DFT results

[r²SCAN] Al3 As1 N1 P1 (space group No. 44) (remark: without LO-TO splitting): top optical phonon = 535 cm-1
[SevenNet-l3i5 (machine-learned potential)] Na3 O4 Ta1 (space group No. 12): bulk modulus = 79 GPa
[GGA-PBEsol] C4 Hf2 Nb1 V1 (space group No. 47): volume = 11.1 Å³/atom
[GGA-PBEsol] Hg1 Mg2 O5 Zn2 (space group No. 160), at 3 gigapascals (remark: without LO-TO splitting): top optical phonon = 612 cm-1
[GGA-PBEsol] Ga2O3 (space group Ia-3), at 1.5 GPa (remark: without LO-TO splitting): top optical phonon = 702 cm-1; vs experiment: Ga2O3 (β, C2/m) at ambient pressure: highest zone-centre phonon 766.7 cm⁻¹ (298 K, Ag(10), highest Raman-active mode)
[DD-RSH-CAM] Ca2 O3 Sr1 (space group No. 71): theoretical smallest direct gap = 5.561 eV
[r²SCAN] Cs1 H2 N1 (space group No. 8): shortest distance from Cs to its first shell of neighbours = 2.980 Å, longest distance from Cs to its first shell of neighbours = 3.528 Å
[GGA-PBEsol] Ba1 O3 Zn2 (space group No. 71): elastic Debye temperature = 403.7 K, hole mass (harmonic mean over directions) = 0.903 m_e
[mBEEF] Hg2 S3 Te2 Zn3 (space group No. 8) (remark: doubtful: it includes the strain energy of another functional's geometry): energy of formation = -0.48 eV/atom
[GGA-PBEsol] Ru1 Te1 Ti1 (space group No. 216), with the lattice vectors of TiFeTe: lowest optical phonon at the zone centre (negative if imaginary) = 261.2 cm⁻¹, mean electronic relative permittivity = 17.94, long-wavelength refractive index (mean over directions) = 4.235, birefringence (extraordinary less ordinary index) = 0.000
[GGA-PBEsol] Rh3Zn2Sb (space group P-3m1), +1% uniaxial strain along [11-20]: volume = 14.4 Å³/atom
[GGA-PBEsol] Ca2 Cl6 In1 K1 (space group No. 146): theoretical band gap = 3.66 eV
[DSH] As1 K2 Mg2 P1 (space group No. 99): theoretical smallest direct gap = 2.563 eV
[r²SCAN] Ga1 Lu3 N1 (space group No. 221): density of states within about 0.2 eV of the Fermi level = 0.348 states/eV per atom, Drude plasma energy (mean over directions) = 3.512 eV, resistivity times mean free path, ρλ (mean over directions) = 20.57 10⁻¹⁶ Ω m²
[HSE] Ag1 O1 Te1 Y1 (space group No. 166): theoretical smallest direct gap = 0.953 eV
[GAM] Ru1 V2 (space group No. 123): energy of formation = -0.26 eV/atom
[HSE] Mo1 V1 (space group No. 65): volume = 14.2 Å³/atom
[optPBE-vdW] Ag1 La1 Na1 Y1 (space group No. 99): density of states within about 0.2 eV of the Fermi level = 1.020 states/eV per atom
[r²SCAN] Au1 V1 (space group No. 123): density = 13.56 g/cm³, mean distance to the nearest neighbour = 2.712 Å, lattice constant a = 2.712 Å, lattice constant c = 4.126 Å, mean distance from the Au site to its 12 nearest neighbours = 2.782 Å
[r²SCAN] Ba4 O1 Te3 (space group No. 221) (remark: doubtful): mean electronic relative permittivity = 5.229, long-wavelength refractive index (mean over directions) = 2.287
[GGA-PBEsol] Ag1 Cu1 Ge1 S4 Zn1 (space group No. 82) (remark: without LO-TO splitting): top optical phonon = 362 cm-1
[PET-OMAD-S+D3(BJ) (machine-learned potential)] 3R-WSe₂, +1% (0001) biaxial strain: volume = 19.1 Å³/atom; vs experiment: unstrained WSe2 (P63/mmc): volume 20.15 Å³/atom (diffraction)
[HSE] Ca1 Ga2 Li2 Sc1 (space group No. 164): lowest optical phonon at the zone centre (negative if imaginary) = 87.93 cm⁻¹
[optB86b-vdW] B2 La2 Ni1 Pd1 Rh4 (space group No. 139): theoretical band gap = 0.00 eV